Simulation summary

Ir3Co (I4/mmm), +2% uniaxial strain along [001] / MACE-MPA-0 (machine-learned potential) / volume per atom: 14 Å³/atom
C4H12F4O2S2Sn2 (No. 2) / vdW-DF3-opt1 / volume per atom: 11 Å³/atom; vs experiment: volume 11.90 Å³/atom (100 K, diffraction)
RbKN6 (I422) / MACE-MPA-0 (machine-learned potential) / volume per atom: 19 Å³/atom
Bi1 Cu3 S4 (No. 121) / PBEsol / volume per atom: 20 Å³/atom
Co3 Mo3 Pt1 (No. 160), under 8 GPa / EAM (force field) / volume per atom: 13 Å³/atom
ordered GaAs0.2Sb0.8 (No. 82) / r2SCAN / volume per atom: 28 Å³/atom
C4H6O (No. 15) / HSE06+D3(BJ) / volume per atom: 9 Å³/atom; vs experiment: volume 9.19 Å³/atom (200 K, diffraction)
Co5Pd2 (C2/m) / SevenNet-0 (machine-learned potential) / volume per atom: 12 Å³/atom
Ga1 O6 Y3 (No. 36), +0.8% [100] uniaxial strain / PET-MAD-S 1.6+D3(BJ) (machine-learned potential) / volume per atom: 13 Å³/atom
Bi1 Sc4 Se3 (No. 47), +1.2% [010] uniaxial strain / PBEsol / volume per atom: 21 Å³/atom
Hf2 S5 Se1 Ti1 (No. 8) / rev-vdW-DF2 / volume per atom: 21 Å³/atom
Al1 Ni2 (No. 62) / PET-OMat-S (machine-learned potential) / volume per atom: 12 Å³/atom
Fe1 Pt9 W2 (No. 123) / PBEsol / volume per atom: 15 Å³/atom
C40 CrSi2 (No. 180) / HSE06 / volume per atom: 11 Å³/atom; vs experiment: volume 12.02 Å³/atom (diffraction)
Sc3Ga2Al3P8 (Cmm2), -0.8% biaxial strain in the (001) plane / PBEsol / volume per atom: 22 Å³/atom
In1 Ru4 Zr5 (No. 123), -2.4% [100] uniaxial strain / mBEEF / volume per atom: 18 Å³/atom
Ge1 Hg2 Pb3 Te6 (No. 65) / MACE-MPA-0 (machine-learned potential) / volume per atom: 32 Å³/atom
Ag2 Ge1 Hg1 O4 (No. 39) / r2SCAN / volume per atom: 15 Å³/atom
Mo1 Se8 Ti2 Zr1 (No. 12) / rVV10 / volume per atom: 23 Å³/atom
Hf4 Ru3 Zn1 (No. 123), under 6 GPa / r2SCAN / volume per atom: 17 Å³/atom
NiAuAgIn2 (P3m1), -2% uniaxial strain along [11-20] / PET-OMat-S (machine-learned potential) / volume per atom: 20 Å³/atom
Sc2AsSb (P63/mmc) / r2SCAN / volume per atom: 23 Å³/atom
Co1 Ni1 Pd2 Sb8 (No. 2), (001) in-plane biaxial strain of +0.75% / SevenNet-0 (machine-learned potential) / volume per atom: 22 Å³/atom
K1 Nb1 Se2 (No. 194) / PBEsol / volume per atom: 22 Å³/atom; vs experiment: volume 22.34 Å³/atom (diffraction)